Compound; Symmetry; System; Method; V/N [Å3/atom]; measured
monoclinic gallium monotelluride; #12; -; r2SCAN+rVV10; 32.1; -
312 MAX phase Ti3GeC2; -; -; r²SCAN; 12.3; -
B1 holmium monosulfide; -; -; r²SCAN; 20.5; volume = 20.10 Å³/atom (diffraction)
Cr2.25V0.75Ge; Pm-3n; random alloy; r²SCAN; 12.7; -
Cu0.125Ga0.875N; #186; random solid solution; r²SCAN; 11.4; -
CaFe3CuAl8; #139; random solid solution; r²SCAN; 14.9; -
Ga0.625In0.375Se; #187; random solid solution; r2SCAN+rVV10; 26.4; -
rhombohedral BiSb3Te3; #166; -; r2SCAN+rVV10; 32.9; -
monoclinic C7H6N4Zn; #15; -; r2SCAN+rVV10; 11.7; volume = 12.12 Å³/atom (298 K, diffraction)
Pt0.267Ge0.733Te; #160; random solid solution; r2SCAN+rVV10; 24.2; -
CuAlTeSe; I212121; -; r²SCAN; 24.4; -
rhombohedral SrSn2P2; #166; -; r2SCAN+rVV10; 25.7; -